Calculated properties

RbAg2RhF6 (rubidium silver rhodium fluoride) in R-3, #148, ε_biax = +1.6% in the (11-20) plane, all other strains zero by HSE06 hybrid DFT -> theoretical min. direct gap 3.774 eV
Al4AsSb3 in P-4m2, #115, uniaxial strain ∥ [100]: +1% by HSE06 hybrid DFT -> theoretical min. direct gap 1.515 eV
Cu2InGaTe4 in I-4 by DFT-LDA -> theoretical min. direct gap 0.899 eV [experimental value: Cu2InGaTe4 (alloy, I-42d): band gap 1.27 eV (film, optical absorption)]
CuHg2AlSe4 (copper mercury aluminum selenide) in I-4, #82 by ωB97X -> theoretical min. direct gap 4.975 eV